{"formula": "MgLaAg2Zn2", "sg": "P-3m1", "xc": "HISS", "lowest optical-branch frequency at the BZ center (negative for an imaginary mode) [cm^-1]": 62.37}
{"formula": "A15 Fe", "sg": "No. 223", "case": "+1.2% (001) biaxial strain", "xc": "r2SCAN", "net magnetization [μB per atom]": 2.70, "expt.": "unstrained Fe (Im-3m): saturation moment per atom 2.217 μB"}
{"formula": "kagome FeGe", "case": "+3% (10-10) biaxial strain", "xc": "LAK", "near-Fermi-level density of states (DOS, window half-width ≈ 0.2 eV) [states/eV per atom]": 0.460, "spin polarisation near the Fermi level [%]": -9.07, "highest spin magnetic moment among all atomic sites [μB]": 2.698, "expt.": "unstrained FeGe (P6/mmm): ordered moment 1.7 μB (for Fe, roughly)"}
{"formula": "tetragonal Sc2ZrZnN", "sg": "No. 123", "xc": "r2SCAN", "D_calc [g/cm^3]": 5.100, "average nearest-neighbor distance [angstrom]": 2.372, "lattice constant a [angstrom]": 4.364, "unit cell dimension c [angstrom]": 4.453, "average Zr-site bond length (2 nearest neighbors) [angstrom]": 2.226}